Simulation summary

| formula | space group | theory | remark | formation energy from the elements [eV atom⁻¹] | lab value |
|---|---|---|---|---|---|
| Nb$_{2}$CAs MAX phase | - | LDA | doubtful: it includes the strain energy of another functional's geometry | -0.74 | - |
| TiTaRu$_{2}$ | P4/mmm, no. 123 | r²SCAN | - | -0.61 | - |
| LuNi$_{2}$B$_{2}$C | I4/mmm, no. 139 | GGA-PBE | - | -0.52 | - |
| La4Hf3O12 | R-3 | TPSS | doubtful: it includes the strain energy of another functional's geometry | -3.58 | - |
| SrCaPt$_{3}$O$_{8}$ | R3m, no. 160 | LDA | - | -1.72 | - |
| Ti$_{6}$GaAl$_{5}$ | C2/m, no. 12 | GGA-PBEsol | - | -0.43 | - |
| periclase (MgO) | - | revPBE | - | -2.53 | formation enthalpy -601.6 kJ/mol, or -3.118 eV/atom (298 K, microcrystal) |
| LiFeH$_{4}$ | Cmmm, no. 65 | PET-OMat-S (machine-learned potential) | doubtful: it includes the strain energy of another functional's geometry | 0.04 | - |
| pyrite-type PtSb2 | Pa-3 | GGA-PBEsol | - | -0.49 | formation enthalpy -161 kJ/mol (at 298 K, by direct synthesis calorimetry) |
| KAgV2O6 | C2/c | PBE+U | - | -2.10 | - |
| Mn$_{2}$ZrTiO$_{6}$ | R3, no. 146 | GGA-PBE | not the ground state | -2.49 | - |
| AlB$_{2}$ | P6/mmm, no. 191 | r²SCAN | - | -0.05 | formation enthalpy -16 kcal/mol, or -0.231 eV/atom (298 K) |
| ZrW$_{2}$S$_{6}$ | P$\bar{3}$m1, no. 164 | rev-vdW-DF2 | - | -0.94 | - |
| SrZrSe3 | P63/mmc | r²SCAN | - | -1.71 | - |
| epsilon-FeSi | P2$_{1}$3, no. 198 | GGA-PBE | doubtful: it includes the strain energy of another functional's geometry | -0.45 | formation enthalpy -78.9 kJ/mol, or -0.409 eV/atom (298 K) |
| ScB$_{2}$AlN$_{4}$ | P$\bar{4}$2m, no. 111 | MACE-MPA-0+D3(BJ) (machine-learned potential) | - | -0.96 | - |